[PET-OMAD-S (machine-learned potential)] In2Ga3AuBi6 [P3m1]: elastic tensor component C44 = 8.35 GPa, Hill-averaged Poisson ratio = 0.382, isotropic aggregate V_P = 2.599 km s⁻¹, v_t (polycrystal) = 1.136 km s⁻¹, Debye temperature (elastic) = 118.2 K
[PET-OMAD-S (machine-learned potential)] Li2Ge5 [P4/mbm]: elastic tensor component C44 = 39.96 GPa, Hill-averaged Poisson ratio = 0.288, isotropic aggregate V_P = 4.215 km s⁻¹, v_t (polycrystal) = 2.301 km s⁻¹, Debye temperature (elastic) = 301.2 K
[WC] BaAgBi [P63/mmc]: elastic tensor component C44 = 24.24 GPa, Hill-averaged Poisson ratio = 0.241, isotropic aggregate V_P = 3.130 km s⁻¹, v_t (polycrystal) = 1.828 km s⁻¹, Debye temperature (elastic) = 189.8 K [lab value: Debye temperature = 173 K (single crystal, calorimetric, low-temperature Cp/T fit with T^3 and T^5 terms)]
[MACE-MPA-0 (machine-learned potential)] BiAlSr2O6 [P4/mmm]: elastic tensor component C44 = 78.15 GPa, Hill-averaged Poisson ratio = 0.229, isotropic aggregate V_P = 6.182 km s⁻¹, v_t (polycrystal) = 3.665 km s⁻¹, Debye temperature (elastic) = 507.8 K
[MACE-MPA-0 (machine-learned potential)] CuHgSTe [P3m1]: elastic tensor component C44 = 13.39 GPa, Hill-averaged Poisson ratio = 0.378, isotropic aggregate V_P = 3.104 km s⁻¹, v_t (polycrystal) = 1.374 km s⁻¹, Debye temperature (elastic) = 154.7 K
[MACE-MPA-0 (machine-learned potential)] NaPbO2 [P4/mmm]: elastic tensor component C44 = 44.86 GPa
[SevenNet-l3i5 (machine-learned potential)] CdPtH6 [R-3]: elastic tensor component C44 = 2.68 GPa, Hill-averaged Poisson ratio = 0.412, isotropic aggregate V_P = 1.943 km s⁻¹, v_t (polycrystal) = 0.753 km s⁻¹, Debye temperature (elastic) = 116.5 K
[PET-OMAD-S (machine-learned potential)] Hg3S2Se [P3m1]: elastic tensor component C44 = 11.88 GPa, Hill-averaged Poisson ratio = 0.383, isotropic aggregate V_P = 3.058 km s⁻¹, v_t (polycrystal) = 1.334 km s⁻¹, Debye temperature (elastic) = 150.5 K